Calculated properties

YScGa2N4 (R-3m) by DFT (r2SCAN) → V/N 11 Å³ per atom
ZrWSi4 (F222) by DFT (PBE) → V/N 15 Å³ per atom
KLaTi2O6 (Amm2), +1% uniaxial strain along [001] by DFT (PBE) → V/N 12 Å³ per atom
InGa2AlSb2As2 (Cm), at 0.5 GPa by PET-MAD-S 1.6 (machine-learned potential) → V/N 27 Å³ per atom
PZT 50/50 (Pb2ZrTiO6) (I4/m) by MACE-MPA-0 (machine-learned potential) → V/N 14 Å³ per atom
Ba2TiRuO6 (P4/mmm), -3% biaxial strain in the (001) plane by PET-OMat-S (machine-learned potential) → V/N 13 Å³ per atom
AuCu3-type ScIn3 (Pm-3m), +1% biaxial strain in the (001) plane by PET-MAD-S 1.6 (machine-learned potential) → V/N 23 Å³ per atom; vs experiment: unstrained ScIn3 (Pm-3m): volume = 22.18 Å³/atom (diffraction)
MgS (P63mc) by DFT (LDA) → V/N 22 Å³ per atom; vs experiment: MgS (Fm-3m): volume = 17.61 Å³/atom (diffraction)
W2Co2CS (Pmn21) by DFT (PBE) → V/N 12 Å³ per atom
zinc metavanadate (ZnV2O6) (C2/m) by BLYP → V/N 14 Å³ per atom; vs experiment: ZnV2O6 (C2): volume = 11.07 Å³/atom (diffraction)
Ho3V4RhB2 (P4/mbm) by DFT (PBE) → V/N 17 Å³ per atom
W3GeSi5 (Cm), -3% biaxial strain in the (010) plane by DFT (PBEsol) → V/N 13 Å³ per atom
PtPb4 (P4/nbm) by DFT (PBE) → V/N 28 Å³ per atom; vs experiment: volume = 26.55 Å³/atom (diffraction)
zirconium silicate (ZrSiO4) (I-4m2) by r²SCAN+rVV10 → V/N 11 Å³ per atom; vs experiment: ZrSiO4 (I41/amd): volume = 10.88 Å³/atom (diffraction)
Ag4SeTe (Pc) by PET-OMat-S (machine-learned potential) → V/N 22 Å³ per atom
W5GeSi9 (Fmm2), -0.8% uniaxial strain along [010] by DFT (PBE) → V/N 14 Å³ per atom